HSE06@PBE gives a neutral O vacancy defect (next to 2 Si) in SnGeSi2O8 (Immm) (simulation box of 36 atoms) a calculated maximum gap around the Fermi energy of 3.570 eV and a calculated occupied-unoccupied gap of 3.570 eV.
HSE06@PBE gives a (1 1 0) slab of cesium hexafluorosilicate (Cs2SiF6) (Fm-3m) (film thickness 9.4 Å) a valence band maximum below the vacuum level of 9.57 eV.
MACE-MPA-0 (machine-learned potential) gives a (1 0 0) slab of BaSrHfZrO6 (I-4) (film thickness 8.8 Å) a surface energy of 1.11 J/m2.
GLLB-SC gives hafnium trisulfide (HfS3) (P21/m) a directionally averaged hole effective mass (harmonic mean) of 0.711 m_e.
DFT-LDA gives P incorporated on the Se sublattice (next to 3 Zr) in ZrPtS2Se2 (P-3m1) (1 out of 16) a density of states N(E) averaged over approximately EF ± 0.4 eV of 0.154 states/eV per atom.
DFT (PBEsol) predicts that the (110) surface of Ni2AgSn (Fm-3m) (6.5 Å film) has a work function φ of 4.74 eV.
revPBE+D3(BJ) predicts that Si incorporated on the Ga sublattice in InGaAl2N4 (Pm) (1 out of 4) (remark: doubtful: it includes the strain energy of another functional's geometry) has a ΔE_sub of -0.64 eV.
DFT (PBEsol) predicts that Ag5Cl3IBr (Imm2) has a theoretical density of 6.419 g/cm3, a nearest-neighbor distance averaged over all atoms of 2.738 angstrom, a unit-cell edge length a of 3.995 angstrom, a lattice parameter b of 5.637 angstrom, a cell length c of 19.59 angstrom and an average distance d_avg from I to the 6 nearest atoms of 2.904 angstrom.
optB88-vdW gives a sheet of 2H-WS2 (P63/mmc) (3 layers) a calculated lowest direct band-gap energy E_dir of 1.773 eV. As measured, bulk WS2 (P63/mmc) has a smallest direct gap of 1.97 eV (spectroscopic ellipsometry).
DFT (PBEsol) predicts that a neutral vanadium-on-Al antisite in AlVN2H (P-6m2) (biaxial ε∥ = +2%, (0001) plane in the ordered lattice's basis, cell size 35 atoms) has a density of states N(E) averaged over approximately EF ± 0.4 eV of 0.320 states/eV per atom, a near-EF spin polarization of 6.60 %, a total magnetization of the cell of 5.125 μB and a largest local spin magnetic moment μ_spin of 0.840 μB.
DFT-LDA predicts that TiCoNiSi6 (I4mm) has a calculated electronic band gap of 0.00 eV.
DFT (r2SCAN) gives N substituting for O (site 3 of 4) in Sn3GeO8 (Pmmm) (1 in 16) a total magnetization of the cell of 1 μB and a largest local spin magnetic moment μ_spin of 0.623 μB.
SCAN predicts that a (0 1 0) slab of SnGeO4 (P21/c) (film thickness 9.3 Å) has a valence band maximum below the vacuum level of 8.56 eV.
DFT (r2SCAN) gives Bi incorporated on the Ge sublattice in SiGe (Imm2) (1 out of 16) a calculated occupied-unoccupied gap of 0.000 eV.
hybrid DFT (HSE06) predicts that MoSTe (P-3m1) has a calculated lowest direct band-gap energy E_dir of 1.866 eV.
r2SCAN+rVV10 gives a thin (100)-oriented layer of sodium iron arsenide (NaFeAs) (about 14 Å thick, orientation given in the ordered crystal's axes, with lead in place of the outermost arsenic) (remark: doubtful: the cells may be in different spin or electronic states, so their differences needn't come from the stated change) a net spin moment of 1.01 Bohr magnetons per atom.